Calculated properties

compound & symmetry & case & theory & remark & result & measured \\
\hline
trigonal Na3Sr9Ag2 & P-3m1, #164 & - & r²SCAN & - & density ρ 2.56 g/cm3; decomposition energy ΔE_d (compound minus competing phases) 58 meV per atom; cohesive energy 1.82 eV atom⁻¹; total density of states (TDOS) at E_F 0.74 per eV per atom & - \\
OsGe32Si31 & P-43m & (110) surface & r²SCAN & may be polar & γ_surf 1.4 J/m^2 & - \\
orthorhombic Al16Ti7TaO40 & Fmm2, #42 & - & r²SCAN & the magnetic order is undecided & net magnetic moment μ 0.0 μB/atom & - \\
tetragonal PbVO3 & P4mm, #99 & - & r²SCAN+U & - & density ρ 7.42 g/cm3; decomposition energy ΔE_d (compound minus competing phases) 15 meV per atom & - \\
monoclinic Cu2HgGeTe3S & Cm, #8 & - & r²SCAN+rVV10 & - & density ρ 6.55 g/cm3; decomposition energy ΔE_d (compound minus competing phases) 36 meV per atom; cohesive energy 3.12 eV atom⁻¹ & - \\
tetragonal Sr2RhO4 & I4/mmm, #139 & - & r²SCAN & the magnetic order is undecided & maximum local magnetic moment 0.60 Bohr magnetons; saturation magnetization 0.14 T; absolute value of the spin polarization at E_F 91 %; energy of the lowest non-ferromagnetic order relative to the ferromagnetic state 0.0 meV per magnetic atom & - \\
rhombohedral AgScSe2 & R3m, #160 & - & r²SCAN+rVV10 & - & bulk modulus B 66 GPa & - \\
orthorhombic CsTaWO6 & Imma, #74 & - & r²SCAN & - & modulus of elasticity in shear 97 GPa; elastic modulus (E) 235 GPa & - \\
(301)-oriented tetragonal Ni4Cu4Zn surface & I4/mmm, #139 & - & r²SCAN & - & γ_surf 1.8 J/m^2 & - \\
monoclinic RuGe2 & C2/m, #12 & - & PBEsol & - & density ρ 8.90 g/cm3; decomposition energy ΔE_d (compound minus competing phases) 12 meV per atom; total density of states (TDOS) at E_F 0.23 per eV per atom & - \\
1:2 ordered perovskite Ba3MgNb2O9 & - & - & r²SCAN & - & density ρ 6.19 g/cm3; decomposition energy ΔE_d (compound minus competing phases) -57 meV per atom; cohesive energy 6.28 eV atom⁻¹ & density 6.236 g/cm³ (1:2 ordered hexagonal perovskite, theoretical density from lattice parameters) \\
Nb10C7 & C2/m & interstitial Be & r²SCAN & - & binding energy for single-Be insertion -0.34 eV; volume change on inserting one Be atom 4.8 Å3; ΔM_tot of the cell on adding one Be atom 0.00 Bohr magnetons & - \\
cubic Y2Ir2O7 & Fd-3m, #227 & - & r²SCAN & - & bulk modulus B 218 GPa & - \\
(201)-oriented monoclinic La3RhIr surface & C2/m, #12 & - & r²SCAN & - & electron work function 2.5 eV & - \\
orthorhombic Mn3Sn2 & Pnma, #62 & - & r²SCAN & - & density ρ 7.24 g/cm3; decomposition energy ΔE_d (compound minus competing phases) -17 meV per atom; cohesive energy 3.30 eV atom⁻¹; total density of states (TDOS) at E_F 0.58 per eV per atom & - \\
orthorhombic CuC2N3 & Cmcm, #63 & - & r²SCAN+rVV10 & - & calculated VBM–CBM gap 2.3 eV & - \\
(11-21)-oriented hexagonal Lu2Rh9B6 surface & P6/mmm, #191 & - & r²SCAN & - & γ_surf 2.1 J/m^2 & - \\
FeB-type LaSi & - & - & r²SCAN+rVV10 & - & ΔH_f -0.8 eV atom⁻¹ & formation enthalpy -130 kJ/mol, or -0.65 eV/atom (298 K) \\
epsilon-Bi2O3 & Pccn, #56 & interstitial Mg atom (Mg_{i}) & r²SCAN, against HSE06's band edges & - & defect donor level below the conduction band edge 0.67 eV; deepest defect transition level, from the nearer of the VBM and CBM 0.67 eV & - \\
ilmenite-type MgSnO3 & R-3 & - & r²SCAN+rVV10 & - & density ρ 5.67 g/cm3; decomposition energy ΔE_d (compound minus competing phases) 5 meV per atom; cohesive energy 5.14 eV atom⁻¹ & - \\
monoclinic Zn3SeS2 & Cc, #9 & - & G0W0 from r²SCAN & - & calculated minimum direct gap minus fundamental gap from G0W0, excluding exciton binding 0.00 eV & - \\
rhombohedral Zn3In2Se6 & R3, #146 & - & r²SCAN+rVV10 & - & net magnetic moment μ 0.0 μB/atom & - \\
tetragonal SrGaN & P4/nmm, #129 & - & r²SCAN & - & net magnetic moment μ 0.0 μB/atom & - \\
PbZn16Si7O40 & Cm & - & r²SCAN & - & cell volume per atom 14 Å³/atom & - \\
monoclinic LaAlGe2O7 & P2_1/c, #14 & - & r²SCAN+rVV10 & - & density ρ 5.16 g/cm3; decomposition energy ΔE_d (compound minus competing phases) 11 meV per atom; cohesive energy 5.99 eV atom⁻¹ & - \\
(001)-oriented orthorhombic Zr3GaC surface & Cmcm, #63 & - & PBEsol & - & γ_surf 2.1 J/m^2 & - \\
chalcopyrite AgGaSe2 & - & - & the study of doping limits (r²SCAN+rVV10, against HSE06's band edges) & - & n-type doping limit below the CBM 0.43 eV; lowest Fermi level attainable by p-type doping, referenced to the VBM -0.23 eV & - \\
(100)-oriented orthorhombic SrPdIn surface & Pnma, #62 & - & r²SCAN+rVV10 & - & electron work function 2.5 eV & - \\
monoclinic Zr8ON2 & C2/m, #12 & - & HSE06 & - & calculated VBM–CBM gap 0.0 eV & - \\
cubic LuRh7 & Fm-3m, #225 & - & r²SCAN & - & Fermi velocity (RMS average) 5.42 10⁵ m/s; a-axis plasma energy ħω_p 6.74 eV; ħω_p,b 6.74 eV; ħω_p,c 6.74 eV & - \\
rhombohedral Mg2ScSbO6 & R3, #146 & - & a hybrid's calculation of manganese's light (HSE06 ΔSCF on r²SCAN+U's structure, scaled to measurement) & - & photon energy of Mn(II) emission 1.774 eV & - \\
monoclinic Bi2MgSnO6 & P2_1/c, #14 & - & HSE06 & - & calculated VBM–CBM gap 4.0 eV & - \\